With PBE, we obtain for Ti2CsP2 [I4/mmm, no. 139] a lowest zone-centre optic mode frequency (negative when imaginary) of 46.79 cm^-1. Calculations on MgZn3O4 [P3m1] (-0.5% biaxial strain in the (0001) plane) with PBE yield a volume of 12.3 Å^3/atom. With PBE+D3, we obtain for InGaS2 [P-6m2] (-2.25% uniaxial strain along [1-100]) a hole effective mass (harmonic mean over directions) of 0.376 m0. With MS2, we obtain for a two-dimensional (2D) nanosheet of NbHfSe4 a work function Φ of 5.12 eV. Calculations on IrCoGe2 [P21] with PBE yield an isotropic shear modulus μ (Hill approximation) of 44.53 GPa and a VRH Young's modulus of 117.3 GPa. Calculations on a two-dimensional (2D) nanosheet of GaBiSnSe4 (at the lattice parameters of SnBiSbSe4) with HSE03 (remark: doubtful) yield an electron affinity χ of 5.33 eV. Calculations on Ti2ZrBa3Se9 [P4mm, no. 99] with PBEsol yield an E_f of -1.50 eV atom⁻¹. With PBE, we obtain for CrWP2I2 [P-6m2, no. 187] (remark: doubtful: it includes the strain energy of another functional's geometry) an E_f of 0.42 eV atom⁻¹. With PBE, we obtain for yttrium scandate [P3m1, no. 156] a volume of 12.6 Å^3/atom. With r2SCAN, we obtain for Cr3NbTa4C4 [Pm, no. 6] a cell length a of 4.722 Å, a b of 3.032 Å, a lattice parameter c of 10.38 Å, a density ρ of 11.43 g/cc, a mean nearest-neighbour distance of 2.061 Å and a β (conventional cell) of 92.80 degrees. With PBE, we obtain for Sn2BiKO6 [Amm2, no. 38] (uniaxially strained by -1% along [010]) a calculated E_gap of 0.98 eV. With PBE, we obtain for ordered PtSn0.5Si0.5 [Pmn21, no. 31] ((001) plane strained biaxially by +2%, remaining dimensions unchanged) a near-Fermi-level density of states (DOS, window half-width ≈ 0.2 eV) of 0.302 states/eV per atom. Calculations on Sb2SeTe2 [R3m] with HSE06 yield a calculated minimum direct band gap of 0.672 eV. In the lab, Sb2SeTe2 (R-3m) shows a band gap of 0.34 eV (296 K, optical transmission). Calculations on orthorhombic iron diselenide with PBE yield an isotropic shear modulus μ (Hill approximation) of 92.51 GPa and a VRH Young's modulus of 220.9 GPa. Calculations on ordered Sn1.25Si0.75C [Pm, no. 6] (at the lattice parameters of Ge5Si3C4) with PBE+rVV10L yield a near-Fermi-level density of states (DOS, window half-width ≈ 0.4 eV) of 0.109 states/eV per atom. Calculations on PbZnTe2 [P3m1] with PBE+D3 yield an E_f of -0.37 eV atom⁻¹. Calculations on a sheet of LuTaS2Se2 with PBEsol yield a cell length a of 3.605 Å, a b of 6.427 Å, a mean nearest-neighbour distance of 2.512 Å, a thickness between the outermost atoms of 3.055 Å, a minimum first-shell distance around Se of 2.572 Å and a longest Se–X distance (X = first-shell neighbor) of 2.768 Å. With rSCAN, we obtain for ordered In0.25Ga0.75Se0.25S0.75 [P3m1, no. 156] (remark: doubtful: it includes the strain energy of another functional's geometry) an E_f of -0.73 eV atom⁻¹. With MS2, we obtain for Al2LaRbAs2 [Pm, no. 6] (remark: doubtful: it includes the strain energy of another functional's geometry) an E_f of -0.51 eV atom⁻¹. With PBE, we obtain for RbCsFCl [P4mm, no. 99] (uniaxially strained by +1% along [110]) a volume of 35.8 Å^3/atom. With LDA, we obtain for WPCl [P-6m2, no. 187] a near-Fermi-level density of states (DOS, window half-width ≈ 0.2 eV) of 0.681 states/eV per atom. Calculations on Cu2La [P6/mmm, no. 191] with PBE (remark: without LO-TO splitting) yield a highest Γ-point phonon frequency of 191 cm^-1. Calculations on beta-tridymite SiO2 [P63/mmc] with MACE-MPA-0 (machine-learned potential) yield a volume of 17.3 Å^3/atom. Experimentally, SiO2 (P63/mmc) has a volume of 15.23 Å³/atom (diffraction). Calculations on cubic boron arsenide [F-43m, no. 216] with GFN1-xTB (tight binding) yield a volume of 13.1 Å^3/atom. When it is measured, the volume is 13.63 Å³/atom (diffraction).